Fe3Ge (Pm-3n); DFT-r2SCAN; volume 12.4 Å³ per atom; vs expt.: Fe3Ge (P63/mmc): volume 12.21 Å³/atom (diffraction)
RuNi2Cu (P-6m2), under biaxial strain of +1% in the (11-20) plane; DFT-PBEsol; volume 11.7 Å³ per atom
Cd2MgHg2ZnS6 (Cm); r²SCAN+D4; volume 23.8 Å³ per atom
Ga4Sb3As (P3m1); DFT-r2SCAN; volume 27.3 Å³ per atom
CuAgCoBr4 (I-4), +1.5% [110] uniaxial strain; DFT-r2SCAN; volume 27.9 Å³ per atom
AuInTe2 (P-4m2); PET-OMAD-S (machine-learned potential); volume 32.9 Å³ per atom
IrSbTe (P213); DFT-PBEsol; volume 21.9 Å³ per atom
SrZn2Ge2 (P-3m1); DFT-HSE06; volume 23.2 Å³ per atom
Ga3AlN4 (I-42m), under biaxial strain of -1.2% in the (001) plane; GFN1-xTB (tight binding); volume 12.6 Å³ per atom
LiCo2Si (Fm-3m); MACE-MPA-0 (machine-learned potential); volume 10.3 Å³ per atom
CoPdP (P4/nmm); DFT-r2SCAN; volume 12.4 Å³ per atom
RuAs4 (P-1); SevenNet-l3i5 (machine-learned potential); volume 19.6 Å³ per atom